First-principles data

With DFT-PBEsol, we obtain for Al3NbTi2 in #187 a lowest optical phonon at the zone centre (negative if imaginary) of 89.70 cm⁻¹, a resistivity from phonons at 300 K (in the basal plane) of 43.69 μΩ cm, a resistivity from phonons at 300 K (along c) of 192.4 μΩ cm, an electron-phonon coupling constant λ of 0.983 and an electrons' mean free path at 300 K of 1.906 nm.
With DFT-PBEsol, we obtain for B2GeO6Pb in #148 a static dielectric constant of 16.
Calculations on La2AuSi in Pmmm with r2SCAN+SOC yield a density of states within about 0.2 eV of the Fermi level of 0.620 states/eV per atom and a mean Fermi velocity of 3.849 10⁵ m/s.
With mBEEF, we obtain for Cu3Ge in #221 a density of states within about 0.2 eV of the Fermi level of 0.305 states/eV per atom and a mean Fermi velocity of 10.20 10⁵ m/s.
With DFT (r2SCAN), we obtain for Cs2AgGaF6 in Fm-3m a highest zone-centre vibration of the computed cell of 514.3 cm⁻¹.
With DFT-PBEsol, we obtain for Ca2ZrFeO6 in Fm-3m a net magnetic moment of 0.2 μB/atom.
Calculations on VIr3 in Pm-3m with SG4 yield a volume of 14 Å³/atom. In the lab, VIr3 (Pm-3m) shows a volume of 13.85 Å³/atom (diffraction).
With vdW-DF-cx, we obtain for Sb2Ta in #129 (on the lattice of HfSb2) a density of states within about 0.2 eV of the Fermi level of 0.572 states/eV per atom.
With vdW-DF-cx, we obtain for CoFeMnSi in #216 a formation energy of -0.4 eV/atom.
Calculations on Ni6Si4Zr in #187 with DFT (LDA) yield a calculated band gap of 0.0 eV.
Calculations on C3Cr2Ta2 in #12 with HISS yield a bulk modulus of 284 GPa.
With PET-MAD-S 1.6 (machine-learned potential), we obtain for Au4BiSbSn2 in #139 a formation energy of 0.0 eV/atom.